Simulation summary

When orthorhombic Pb2SnS3 [Pmmn] is calculated with rev-vdW-DF2, the atomic volume is 27 Å3/atom.
When Ba2Au4ZnGaIn2 [C222] is calculated with PET-MAD-S 1.6 (machine-learned potential), the atomic volume is 25 Å3/atom.
We ran DFT-HSE06 on monoclinic AgAu2TeSe3Br [Cm] (remark: doubtful: it relaxed to a cell whose proportions differ from the given one's by over 8%) and found that its atomic volume is 30 Å3/atom.
When cubic NaKInGaF6 [F-43m] is calculated with DFT (LDA), the atomic volume is 13 Å3/atom.
When CaMo2O4 [I41/amd] (+3.6% uniaxial strain along [100]) is calculated with DFT-r2SCAN, the atomic volume is 12 Å3/atom.
We ran MACE-MPA-0 (machine-learned potential) on hexagonal TaNb2C [P63/mmc] and found that its atomic volume is 15 Å3/atom.
When wurtzite zinc telluride [P63mc] is calculated with DFT-r2SCAN, the atomic volume is 29 Å3/atom. Measurements on it find a volume of 27.59 Å³/atom (diffraction).
When tetragonal CsAgMgTe2 [I-4m2] (uniaxial strain ε = +1.5% along [100]) is calculated with DFT-r2SCAN, the atomic volume is 34 Å3/atom.
When orthorhombic In3GaP4 [Pmm2] is calculated with WC, the atomic volume is 24 Å3/atom.
We ran DFT-PBEsol on monoclinic Zn2ScPd2 [C2/m] and found that its atomic volume is 15 Å3/atom.
When tetragonal Al4PAs3 [P-4m2] is calculated with PBEsol+D3(BJ), the atomic volume is 22 Å3/atom.
We ran MACE-MPA-0 (machine-learned potential) on monoclinic Na2MgZrSe4 [P2/m] and found that its atomic volume is 24 Å3/atom.
When trigonal Sc2MnNi2Sn [P-3m1] is calculated with MACE-MPA-0 (machine-learned potential), the atomic volume is 16 Å3/atom.
When rhombohedral Sr2AgO2Br [R-3m] is calculated with DFT-PBEsol, the atomic volume is 23 Å3/atom.
We ran PET-OMAD-S (machine-learned potential) on cubic Sc4Ni3PtSb4 [P-43m] and found that its atomic volume is 19 Å3/atom.
When SrS2 [I4/mcm] is calculated with DFT-r2SCAN, the atomic volume is 24 Å3/atom.
We ran DFT-r2SCAN on hawleyite (cadmium(II) sulfide) (+1% (111) biaxial strain) and found that its atomic volume is 26 Å3/atom. Experimentally, unstrained CdS (F-43m) has a volume of 24.81 Å³/atom (diffraction).
We ran DFT-r2SCAN on triclinic ZnAl2SeTe3 [P1] and found that its atomic volume is 29 Å3/atom.
When trigonal Al2PAs [P3m1] is calculated with DFT-r2SCAN, the atomic volume is 22 Å3/atom.
When orthorhombic Cu2CdSiS4 [Pmn21] (P = 7.5 GPa) is calculated with MACE-MPA-0 (machine-learned potential), the atomic volume is 18 Å3/atom. Measurements on Cu2CdSiS4 (Pmn21) at ambient pressure find a volume of 19.24 Å³/atom (diffraction).
We ran DFT-PBEsol on orthorhombic BaO3 [Aea2] and found that its atomic volume is 16 Å3/atom.
When orthorhombic WP2 (tungsten diphosphide) [Cmc21] (-2% (100) biaxial strain) is calculated with DFT-r2SCAN, the atomic volume is 14 Å3/atom. In the lab, unstrained WP2 (Cmc21) shows a volume of 14.64 Å³/atom (diffraction).
When tetragonal Al4CN2O [I-42m] (P = 6 GPa) is calculated with DFT-PBEsol, the atomic volume is 11 Å3/atom.
We ran PET-OMAD-S (machine-learned potential) on B4NP2As [Pmm2] and found that its atomic volume is 11 Å3/atom.